r²SCAN gives GaNi15Ti4 in P4/mmm, #123 a volume per atom of 11.3 Å^3/atom.
r2SCAN+rVV10 predicts that K4LaY3Te8 in R-3m has a volume per atom of 35.8 Å^3/atom.
r²SCAN predicts that Pd2NiMg3 in P-3m1, #164 has a volume per atom of 15.1 Å^3/atom.
r²SCAN predicts that Rh5FeMn4 in P4/mmm, #123 has a volume per atom of 13.8 Å^3/atom.
r²SCAN gives Rb8Au2HgO in P-1 a volume per atom of 46.8 Å^3/atom.
r²SCAN gives FeMnTaSi in F-43m, #216 a volume per atom of 12.2 Å^3/atom.
r²SCAN gives BiMgLa14 in P4/mmm, #123 a volume per atom of 35.6 Å^3/atom.
r²SCAN gives CaNi4B4 in P42/n a volume per atom of 10.4 Å^3/atom.
r²SCAN predicts that Ni5Co2Cr in Pbam, #55 has a volume per atom of 10.9 Å^3/atom.
r2SCAN+rVV10 predicts that CsCmGeS4 in P212121, #19 has a volume per atom of 27.7 Å^3/atom.
r2SCAN+U gives Ni5Se4O12Br2 in P-1, #2 a volume per atom of 14.7 Å^3/atom. Experiment gives Ni5Se4O12Br2 (P-1) a volume of 14.56 Å³/atom (293 K, diffraction).
r2SCAN+rVV10 gives SnY3Se2 in C2/c, #15 a volume per atom of 25.9 Å^3/atom.
r²SCAN gives V3LaBa3O12 in Cm, #8 a volume per atom of 15.5 Å^3/atom.
r²SCAN gives Al2AuMg6 in P-62m, #189 a volume per atom of 20.0 Å^3/atom.
r²SCAN predicts that MnCuSe2 in P-42m, #111 has a volume per atom of 22.4 Å^3/atom.
r²SCAN predicts that ZnAcCsO3 in P21/m, #11 has a volume per atom of 22.1 Å^3/atom.
r2SCAN+rVV10 predicts that Sn2LaNaSe4 in P2/m, #10 has a volume per atom of 27.6 Å^3/atom.
r²SCAN predicts that ordered Ta0.9375Nb0.0625 in Cmmm, #65 has a volume per atom of 18.1 Å^3/atom.
r²SCAN gives Al3Pd in Pnma, #62 a volume per atom of 16.2 Å^3/atom.
r2SCAN+rVV10 gives AuRbCsBr in R3m, #160 a volume per atom of 43.2 Å^3/atom.
r2SCAN+rVV10 gives C7H5ONS in P21, #4 a volume per atom of 10.6 Å^3/atom. Experiment gives it a volume of 10.97 Å³/atom (165 K, diffraction).
r²SCAN gives In5Mg2Sc in I4/mmm, #139 a volume per atom of 23.3 Å^3/atom.
r2SCAN+rVV10 gives Bi5La6Sb in C2/m, #12 a volume per atom of 36.1 Å^3/atom.
r2SCAN+rVV10 predicts that NbRbI6 in C2/c, #15 has a volume per atom of 39.2 Å^3/atom.
r2SCAN+U predicts that MnCu3Li3O8 in R-3m, #166 has a volume per atom of 9.2 Å^3/atom.
r2SCAN+rVV10 predicts that Hg2SiTe4 in I-42m, #121 has a volume per atom of 33.5 Å^3/atom.
r2SCAN+rVV10 gives SrRbPS4 in P21/m, #11 a volume per atom of 26.5 Å^3/atom.
r²SCAN predicts that Nb3Ti2Hf2 in R-3m, #166 has a volume per atom of 19.1 Å^3/atom.
r2SCAN+rVV10 predicts that YInTe2 in P3m1 has a volume per atom of 37.2 Å^3/atom.
r²SCAN gives Cr3Se2S2 in C2/m, #12 a volume per atom of 18.4 Å^3/atom.
r²SCAN predicts that In3ZnRh2Mg3 in P-62m, #189 has a volume per atom of 18.3 Å^3/atom.
r2SCAN+U gives Ca2NbMoO6 in P21/c a volume per atom of 12.2 Å^3/atom.